DFT results

[r2SCAN] Ag1 Cu1 In2 Te4 (I-42m, tetragonal), +2% biaxial strain in the (001) plane: volume = 32.5 Å³ per atom
[r2SCAN] Ga3 N5 Sc2 (Imm2, orthorhombic): volume = 12.5 Å³ per atom
[r2SCAN] Ag1 As1 Mg1 S4 (I-4, tetragonal): volume = 22.6 Å³ per atom
[rev-vdW-DF2] Bi1 Br1 Ca4 S1 Te1 (I-4m2, tetragonal): volume = 29.9 Å³ per atom
[r2SCAN] C1 Nb1 Si1 W1 (Pmm2, orthorhombic): volume = 13.6 Å³ per atom
[HSE12] Cu2 Sn1 Zr1 (Fm-3m, cubic): volume = 16.5 Å³ per atom
[MACE-MPA-0 (machine-learned potential)] Mo3 Pt2 W3 (C2, monoclinic): volume = 15.7 Å³ per atom
[r2SCAN] Rb6 S1 Se1 Te2 (P3, trigonal): volume = 41.7 Å³ per atom
[PET-OMAD-S (machine-learned potential)] Na2MgZnAs2 (P-4m2): volume = 21.2 Å³ per atom
[r2SCAN] Ag2 Ga1 S4 Sc1 (I-4, tetragonal): volume = 22.9 Å³ per atom
[PET-OMat-S (machine-learned potential)] Pb5 S1 Te4 (R3m, rhombohedral) (remark: doubtful: it relaxed to a cell whose proportions differ from the given one's by over 8%): volume = 44.1 Å³ per atom
[vdW-DF-cx] Cs1 N1 O3 (R32, rhombohedral): volume = 21.8 Å³ per atom; vs experiment: Cs1 N1 O3 (P31): volume 17.70 Å³/atom (diffraction)
[r2SCAN] Ca2PdNiZn (Imm2): volume = 20.1 Å³ per atom
[PET-OMat-S (machine-learned potential)] CaIrB (P-6m2): volume = 17.0 Å³ per atom
[PBEsol] A15 V3Pt (Pm-3n, cubic), -1.5% uniaxial strain along [110]: volume = 13.4 Å³ per atom; vs experiment: unstrained V3Pt (Pm-3n): volume 13.89 Å³/atom (diffraction)
[PBEsol] ZnSc2Au (Fm-3m): volume = 18.5 Å³ per atom
[r2SCAN] Hg1 Mg1 Te2 (I-42d, tetragonal), at 1 GPa: volume = 33.8 Å³ per atom
[PBEsol] Ca1 Cu1 La2 (P4mm, tetragonal): volume = 28.6 Å³ per atom
[HSE06] C1 Si1 (P3m1, trigonal), +1.5% biaxial strain in the (11-20) plane: volume = 10.5 Å³ per atom; vs experiment: unstrained C1 Si1 (R3m): volume 10.35 Å³/atom (diffraction)
[r²SCAN+SOC] Hf1 Nb2 Ta2 (C2/m, monoclinic): volume = 18.8 Å³ per atom
[r2SCAN] WNi6Sn (P4/mmm): volume = 12.1 Å³ per atom
[r²SCAN+SOC] Ba1 Bi2 Hf1 (R-3m, rhombohedral), -1% biaxial strain in the (0001) plane: volume = 33.7 Å³ per atom
[LDA] Br3 Cl1 Pb4 Te2 (Cm, monoclinic): volume = 31.6 Å³ per atom
[PBEsol] Be3HgS4 (P-43m): volume = 16.7 Å³ per atom
[r²SCAN+D3(BJ)] Be2 Hg1 Mg1 Te4 (P-42m, tetragonal): volume = 27.7 Å³ per atom
[PBEsol] Li3H3I2ClBr3 (Cm): volume = 24.5 Å³ per atom
[rev-vdW-DF2] Ir1 La1 Zn1 (P-6m2, hexagonal), +2.4% uniaxial strain along [1-100]: volume = 22.2 Å³ per atom
[LDA] LaCaAuAg (F-43m): volume = 23.8 Å³ per atom
[PET-OMAD-S (machine-learned potential)] C1 Hf3 N3 Zr1 (Pmmm, orthorhombic): volume = 11.7 Å³ per atom
[rev-vdW-DF2] α-nitrogen (N) (remark: doubtful: two programs disagree under rev-vdW-DF2): volume = 21.8 Å³ per atom
[mBEEF] Ca1 S2 Y1 (P63/mmc, hexagonal): volume = 22.5 Å³ per atom
[mBEEF] As2 In1 Na1 O7 (C2, monoclinic): volume = 13.5 Å³ per atom; vs experiment: As2 In1 Na1 O7 (C2/c): volume 13.10 Å³/atom (293 K, diffraction)